Simulation summary

PbZrO3 (P4mm), +1.2% biaxial strain in the (100) plane | DFT (PBEsol) | V/N 15 Å3/atom [measured: unstrained PbZrO3 (Pbam): volume 14.27 Å³/atom (100 K, diffraction)]